Computed values

AgAlS2 (P3m1), Bi substituting for Ag, 1 in 9
functional: DD-r2SCANH
computed gap between filled and empty levels: 1.192 eV
net spin moment of the cell: 2 μB
largest spin moment on one atom: 0.415 μB

Mo3Ni (Pm-3n), Co replacing Ni (Co_Ni), 1 out of 8
functional: optPBE-vdW
remark: doubtful: it includes the strain energy of another functional's geometry
substitution energy: 0.2 eV

Co2AgCu (I4/mmm), Au substituting for Cu, 1 in 9
functional: r2SCAN
remark: doubtful: it includes the strain energy of another functional's geometry
substitution energy: 0.2 eV

Ni6SnSe2(100) (I4mm), 7.3 Å thick layer
functional: r2SCAN+rVV10
work function: 4.7 eV

ZrGe (zirconium monogermanide) (Cmcm), (010) face, 15.1 Å thick layer
functional: HSEsol+SOC
work function: 3.4 eV

SnPtS2Se2, neutral S antisite on the Se site (S_Se) (next to 1 Pt and 2 Sn) in a sheet, supercell size: 36 atoms, reference: pure elements
functional: HSE06
defect formation energy: -0.1 eV

Ag3In(0001) (P63/mmc), 9.5 Å thick layer
functional: HSE06
density of states within about 0.2 eV of the Fermi level: 0.303 states/eV per atom

ScVCr2O6 (R3), neutral Sc vacancy (Vac_Sc), calculated in a cell of 40 atoms
functional: r2SCAN
mean outward shift of the defect site's first shell of neighbours: 0.176 Å
largest shift of a host atom: 0.232 Å

ZrPd7As2 (I4/mmm), Nb substituting for Zr, 1 in 5
functional: MACE-MPA-0 (machine-learned potential)
substitution energy: 1.8 eV

Ti4C3S (P63/mmc), F replacing C (F_C) (site 2 of 2), x_F = 5.56%
functional: HSE06
density of states within about 0.4 eV of the Fermi level: 0.252 states/eV per atom

AgAlTe2 (silver aluminum ditelluride) (I-42d), Ru replacing Ag (Ru_Ag), 1 out of 8
functional: HISS
computed widest gap near the Fermi level: 2.337 eV
computed gap between filled and empty levels: 2.337 eV
net spin moment of the cell: 3 μB
largest spin moment on one atom: 2.397 μB
experiment: undoped AgAlTe2 (I-42d): band gap 2.35 eV

Ba5Ga5Sn (P-6m2), As substituting for Sn, 1 in 4
functional: HSE06
density of states within about 0.4 eV of the Fermi level: 0.241 states/eV per atom

Ge3Se2Te (P3m1), S substituting for Se (site 2 of 2), 1 in 8
functional: r2SCAN
remark: doubtful: it includes the strain energy of another functional's geometry
substitution energy: 0.0 eV

AgTeI(100) (C2/m), 10.9 Å thick layer
functional: HISS+SOC
ionization potential: 6.1 eV

YInSe2 (R3m), (11-20) surface, 6.1 Å film
functional: r2SCAN
surface energy: 0.6 J/m²

Gd2CoAl4Ge2(100) (I4/mmm), 4.1 Å thick layer
functional: HSE06
computed band gap: 0.0 eV

BaPd2InAl (P4/nmm)
functional: PBEsol
volume: 22 Å³ per atom

CsSnF3 (Pnma), neutral F vacancy (site 2 of 3), 40-atom cell
functional: AM05
net spin moment of the cell: 1 μB
largest spin moment on one atom: 0.666 μB

Ba5Bi2O2 (C2/m)
functional: PBEsol
mean electron mass: 0.67 electron masses

Rb4HfTe4 (I-42m)
functional: PBEsol
energy of formation: -1.0 eV per atom

MgScS2(11-20) (R-3m), 9.0 Å thick layer
functional: r2SCAN+rVV10
density of states within about 0.2 eV of the Fermi level: 0.546 states/eV per atom

NaNiO2 (sodium nickel dioxide) (Pmmn), (100) face, 4.2 Å thick layer
functional: HSE12
computed band gap: 2.0 eV

AgAlSiS4 (I-4), Ga replacing Al (Ga_Al), 1 out of 5
functional: LDA
computed widest gap near the Fermi level: 2.660 eV
computed gap between filled and empty levels: 2.660 eV

CrV2MoN4(11-20) (P3m1), 5.5 Å thick layer
functional: PBEsol
density of states within about 0.2 eV of the Fermi level: 0.702 states/eV per atom
spin polarisation near the Fermi level: 0.05 %
largest spin moment on one atom: 1.141 μB

NaCa3RuO6 (R-3c)
functional: r2SCAN
remark: not the ground state
lattice constant a: 9.209 Å
lattice constant c: 11.13 Å

ordered In0.75Al0.25Sb (C2), neutral Al antisite on the Sb site (Al_Sb) (next to 2 Al and 2 In), supercell size: 48 atoms, reference: pure elements
functional: LAK
remark: doubtful: it includes the strain energy of another functional's geometry
defect formation energy: 2.1 eV

AuCu2SiS4(100) (I-42m), 5.4 Å thick layer
functional: HSE06
remark: doubtful: it includes the strain energy of another functional's geometry
surface energy: 0.5 J/m²

TiNbTa8Mo2 (P-1)
functional: r2SCAN
computed band gap: 0.0 eV

Cu3Au-type VIr3(311), 4.6 Å thick layer
functional: HSE06
work function: 5.0 eV

HfTiSe3Te (P21/m), Nb replacing Ti (Nb_Ti), 1 out of 4
functional: r2SCAN+rVV10
remark: doubtful: it includes the strain energy of another functional's geometry
substitution energy: 1.2 eV

CoNi2Al2(001) (I4/mmm), 7.2 Å thick layer
functional: r2SCAN+rVV10
density of states within about 0.2 eV of the Fermi level: 0.674 states/eV per atom

wolframite-type GaTaO4 (P2/c)
functional: PBEsol
computed band gap: 3.5 eV
experiment: band gap 4.61 eV (powder, diffuse reflectance)